{"compound": "ZrTaNbSb", "space_group": "#139", "method": "GGA-PBEsol", "DOS within ~0.2 eV of E_F [states/eV per atom]": 0.684, "G_H [GPa]": 67.04, "modulus of elasticity (Hill average) [GPa]": 176.0, "elastic stiffness c11 [GPa]": 271.1, "elastic stiffness c12 [GPa]": 91.31, "elastic stiffness c13 [GPa]": 99.17}
{"compound": "SrSbAsO6", "space_group": "P312", "method": "GGA-PBEsol", "static ε_r": 10}
{"compound": "Pu2O3", "space_group": "P-3m1", "system": "+3.6% uniaxial strain along [11-20]", "experiment": "unstrained Pu2O3 (P-3m1): volume 15.21 Å³/atom (diffraction)", "method": "GGA-PBEsol", "volume [A^3/atom]": 14}
{"compound": "LiSc2BiO6", "space_group": "#146", "system": "-1.5% biaxial strain in the (0001) plane", "method": "r2SCAN+rVV10+SOC", "strain energy E_s [meV atom⁻¹]": 4.600, "mean in-plane stress σ_∥ (positive = tensile) [GPa]": -4.235}
{"compound": "Ni2CuSn", "space_group": "#123", "method": "r²SCAN", "DOS within ~0.2 eV of E_F [states/eV per atom]": 0.514, "average Fermi velocity [10⁵ m/s]": 4.934, "G_H [GPa]": 65.78, "modulus of elasticity (Hill average) [GPa]": 174.4, "elastic stiffness c11 [GPa]": 234.8, "elastic stiffness c12 [GPa]": 121.1}
{"compound": "Cr5NiTe8", "space_group": "#10", "method": "GGA-PBEsol", "net magnetization [μ_B/atom]": 1.0}
{"compound": "Pb6CdSnSe8", "space_group": "#10", "system": "on the lattice of Pb6CdSnS8", "method": "HSEsol", "computed electronic band gap [eV]": 0.0}
{"compound": "CuSn3O4", "space_group": "#107", "method": "HSE06+D3(BJ)", "remark": "not the ground state", "net magnetization [μ_B/atom]": 0.1}
{"compound": "CuNi2AuIn2", "space_group": "Cmmm", "system": "-3% uniaxial strain along [001]", "method": "r²SCAN", "unit cell dimension a [Å]": 5.800, "length of lattice vector b [Å]": 8.338, "unit cell dimension c [Å]": 4.250, "ρ [g/cm³]": 9.817, "average nearest-neighbor distance [Å]": 2.553, "smallest first-neighbour distance of gold [Å]": 2.539}
{"compound": "Ag2Ga2SSe3", "space_group": "#1", "system": "P1 order with 58% unlike pairs", "method": "r²SCAN", "formation energy per atom [eV atom⁻¹]": -0.5}
{"compound": "Cs4Au2PBi", "space_group": "Amm2", "method": "r²SCAN", "onset energy of strong light absorption (abs. coeff. 10/μm) [eV]": 1.767, "spectral reflectance at 589 nm [%]": 32.06, "refractive index n (λ = 589 nm)": 3.404, "extinction coefficient κ (λ = 589 nm)": 0.804, "refractive index n (λ = 193 nm)": 1.147, "extinction coefficient κ (λ = 193 nm)": 1.061}
{"compound": "Y3Rh2Au", "space_group": "P4/mmm", "method": "GGA-PBEsol", "remark": "doubtful", "DOS within ~0.2 eV of E_F [states/eV per atom]": 0.553}
{"compound": "Y5ScFe2O2", "space_group": "#38", "method": "HSE", "remark": "doubtful: the cell isn't fully relaxed", "computed electronic band gap [eV]": 0.0}
{"compound": "La2ScAlO6", "space_group": "#12", "method": "GGA-PBEsol", "lowest optical-branch frequency at the BZ center (negative for an imaginary mode) [cm-1]": 83.88, "mean electronic dielectric constant ε_∞": 4.993, "n_avg (long-wavelength limit, mean over directions)": 2.235}
{"compound": "W2CrMn", "space_group": "#225", "method": "HSE", "volume [A^3/atom]": 13}
{"compound": "HgCd3Se2Te2", "space_group": "#160", "system": "-3% biaxial strain in the (10-10) plane, other dimensions held", "method": "GGA-PBEsol", "strain energy E_s [meV atom⁻¹]": 19.49, "mean in-plane stress σ_∥ (positive = tensile) [GPa]": -3.503}